Calculated properties

[HSE06 hybrid DFT] LiTbTe2 (I4_1/amd, tetragonal) (remark: 4f levels left out): theoretical minimum direct band gap = 1.48 eV
[HSE06 hybrid DFT] KAcO2 (R-3m, rhombohedral): theoretical minimum direct band gap = 5.01 eV, mass density = 6.14 g/cm3, ΔE vs. competing phases = -95 meV per atom
[HSE06 hybrid DFT] Mg2Sn(CN2)N2 (P-3m1, trigonal): theoretical minimum direct band gap = 3.97 eV
[HSE06 hybrid DFT] CuZrTaS5 (P2_1/m, monoclinic): theoretical minimum direct band gap = 0.85 eV
[vdW-DF3-opt2] CsKO (C2/m, monoclinic): theoretical minimum direct band gap = 0.89 eV
[DFT (PBEsol)] rutile (TiO2): theoretical minimum direct band gap = 1.87 eV [observed: smallest direct gap = 3.2 eV (rutile)]
[HSE06 hybrid DFT] Sr2SiS3F2 (Pnma, orthorhombic): theoretical minimum direct band gap = 4.58 eV
[HSE06 hybrid DFT] ScOCl (Cmcm, orthorhombic): theoretical minimum direct band gap = 6.05 eV
[HSE06 hybrid DFT] LiMgN (P4/nmm, tetragonal): theoretical minimum direct band gap = 2.15 eV [observed: LiMgN (alloy, Fm-3m): band gap = 3.2 eV (photoacoustic spectroscopy)]
[HSE06 hybrid DFT] InTeI (Pmn2_1, orthorhombic): theoretical minimum direct band gap = 2.31 eV
[HSE06 hybrid DFT] Sr3TiNb2O10 (Cmcm): theoretical minimum direct band gap = 3.27 eV
[HSE06 hybrid DFT] CoSc7Cl12 (R-3): theoretical minimum direct band gap = 0.59 eV
[HSE06 hybrid DFT] Sc6WO12 (R-3, rhombohedral): theoretical minimum direct band gap = 4.83 eV
[HSE06 hybrid DFT] KWSbO6 (Imma): theoretical minimum direct band gap = 4.35 eV
[HSE06 hybrid DFT] SbOCl (C2/m, monoclinic): theoretical minimum direct band gap = 3.63 eV
[HSE06 hybrid DFT] HfSn2O4 (P2_1/c, monoclinic): theoretical minimum direct band gap = 2.86 eV
[HSE06 hybrid DFT] PbPtI6 (C2/c, monoclinic): theoretical minimum direct band gap = 1.09 eV
[HSE06 hybrid DFT] TlTaB2O6 (Pmn2_1, orthorhombic): theoretical minimum direct band gap = 5.09 eV, theoretical electronic band gap Eg with SOC included = 4.85 eV
[HSE06 hybrid DFT] K2ZnH4 (Pnma): theoretical minimum direct band gap = 5.30 eV
[HSE06 hybrid DFT] CaLaGaO4 (Cmc2_1, orthorhombic): theoretical minimum direct band gap = 5.43 eV
[HSE06 hybrid DFT] BaHgO2 (P-6m2, hexagonal): theoretical minimum direct band gap = 4.42 eV, theoretical electronic band gap Eg with SOC included = 3.83 eV, mass density = 6.63 g/cm3, ΔE vs. competing phases = 46 meV per atom
[HSE06 hybrid DFT] Sr2PbO4 (Pbam, orthorhombic): theoretical minimum direct band gap = 2.94 eV, mass density = 6.81 g/cm3, ΔE vs. competing phases = -36 meV per atom [observed: band gap = 1.75 eV (orthorhombic Pbam, powder, 300 K, UV-Vis diffuse reflectance)]
[r2SCAN meta-GGA] PbGeS3 (Cc, monoclinic): theoretical minimum direct band gap = 2.77 eV [observed: PbGeS3 (monoclinic, P21/c): band gap = 2.4 eV]
[HSE06 hybrid DFT] NbO2(ClO2) (P21): theoretical minimum direct band gap = 3.19 eV